KScS2(11-20) (R-3m), 7.6 Å thin film by HISS -> computed minimum direct energy gap 3.732 eV
Y2CF2, (11-20)-oriented film, ~7 Å thick, indexed on the ordered crystal's axes by HSEsol -> computed minimum direct energy gap 1.925 eV
GaAl3P2Sb2 (Cm), (010) surface, 8.2 Å film by DFT-r2SCAN -> computed minimum direct energy gap 1.554 eV
Sr2PdO4 (Pbam), (010) surface, 4.9 Å film by HISS+SOC -> computed minimum direct energy gap 2.959 eV
Mg2C (Fm-3m), (111) surface, 9.4 Å film by LDA (VWN) -> computed minimum direct energy gap 0.693 eV
NaAg2Cl3(001) (I4/mmm), 16.4 Å thin film by HISS -> computed minimum direct energy gap 4.926 eV
CuC4NH3I (P-1), 2D sheet, 1L by DFT (LDA) -> computed minimum direct energy gap 0.621 eV [observed: bulk CuC4NH3I (P-1): band gap = 2.28 eV (powder, diffuse reflectance)]
rutile TiO2(001) (P42/mnm), 7.4 Å thin film by DFT-HSE06 -> computed minimum direct energy gap 3.193 eV [observed: bulk TiO2 (rutile, P42/mnm): smallest direct gap = 3.2 eV]
La4N2SSe2(010) (C2/m), 4.0 Å thin film by DFT-HSE06 -> computed minimum direct energy gap 2.192 eV
ordered Sc0.75In0.25N (I4/mmm) by DFT (LDA) -> computed minimum direct energy gap 0.622 eV
Ba2SH2 (P-3m1) by DFT-r2SCAN -> computed minimum direct energy gap 2.791 eV
MgLu2TiO6(11-20) (R-3), 10.9 Å thin film by DFT-HSE06 -> computed minimum direct energy gap 5.008 eV
Tl4InBr5(110) (I4/m), 14.6 Å thin film by HISS+SOC -> computed minimum direct energy gap 2.818 eV
Rb2CaSn2Se4(010) (C2/m), 6.2 Å thin film by HSE12 (remark: doubtful: the cell's symmetry or starting geometry may have kept it from a lower structure) -> computed minimum direct energy gap 2.569 eV
RbIO3(110) (Pmn21), 10.9 Å thin film by HISS+SOC -> computed minimum direct energy gap 5.132 eV [observed: bulk RbIO3 (R3m): optical gap = 4.0 eV (at an unstated temperature)]
ordered In0.2Al0.8As0.6Sb0.4(100) (C2), 18.8 Å thin film by DFT-HSE06 -> computed minimum direct energy gap 1.192 eV